Computed values

La3 Nb1 O7 (space group Cmcm), +2.4% uniaxial strain along [010] by HSE06 → volume 15.1 Å³ per atom; vs lab value: unstrained La3 Nb1 O7 (Cmcm): volume 15.01 Å³/atom (diffraction)
CdSn4Se5 (space group I4/m) by r2SCAN → volume 26.6 Å³ per atom
Ge8 Mg3 O20 Sr1 (space group Pm) by r2SCAN → formation energy -2.15 eV per atom
Pb1 Te5 Zn4 (space group R-3m), at 4 GPa by r2SCAN → lattice constant a 4.054 Å, lattice constant c 50.44 Å, density 7.680 g/cm³, mean distance to the nearest neighbour 2.844 Å, shortest distance from Pb to its first shell of neighbours 3.121 Å, longest distance from Pb to its first shell of neighbours 3.121 Å
Br1 In1 (space group Cmcm), -4.5% biaxial strain in the (010) plane by PBEsol → lattice constant a 4.266 Å, lattice constant b 12.56 Å, lattice constant c 4.278 Å, density 5.643 g/cm³, mean distance to the nearest neighbour 3.056 Å, shortest distance from Br to its first shell of neighbours 3.056 Å; vs lab value: Br1 In1 (Cmcm): a = 4.46, b = 12.39, c = 4.73 Å (diffraction, on the paper's own axes); unstrained Br1 In1 (orthorhombic, Cmcm): density 4.96 g/cm³
Cr1 Mg6 (space group Fm-3m) by revTPSS (remark: not the ground state) → formation energy 0.30 eV per atom
wurtzite-stannite Cu2ZnGeS4 by PBEsol → theoretical smallest direct gap 0.503 eV; vs lab value: smallest direct gap 2.38 eV (300 K, electrolyte electroreflectance)
F4 Tl2 Zn1 (space group I4/mmm), +2% biaxial strain in the (001) plane by HSEsol → onset of strong absorption (10 per μm) 5.139 eV, reflectance at 589 nm 8.690 %, refractive index at 589 nm 1.836, extinction coefficient at 589 nm 0.000, refractive index at 193 nm 2.011, extinction coefficient at 193 nm 1.135
PbVO2H (space group P4/mmm) by HSE06 → largest spin moment on one atom 1.790 μB
Ag2S3 (space group Fdd2) by r2SCAN → theoretical smallest direct gap 1.283 eV
As1 Ga1 In1 P1 (space group Pm) by r2SCAN → volume 24.2 Å³ per atom
Hf1 S6 Se2 Zr3 (space group R-3m), on the lattice of TiZr3S6Se2 by r2SCAN → elastic constant C33 110.3 GPa, elastic constant C44 32.88 GPa, Poisson's ratio (Hill average) 0.248, longitudinal speed of sound in a polycrystal 4.423 km/s, transverse speed of sound in a polycrystal 2.560 km/s, elastic Debye temperature 295.2 K
Sr4CoNi3Ga8 (space group Cm) by r2SCAN+rVV10 → formation energy -0.44 eV per atom
C2H2N6O4 (space group P21/c), at 2 GPa by r2SCAN+D3(BJ) (remark: doubtful: two programs disagree under rVV10) → electron effective mass 6.09 electron masses
La1 Si2 Sr1 Zn2 (space group Pmma) by PBEsol → volume 22.3 Å³ per atom
Al6 Co5 Pt1 (space group Cmmm) by PBEsol (remark: without LO-TO splitting) → highest zone-center phonon 406 cm⁻¹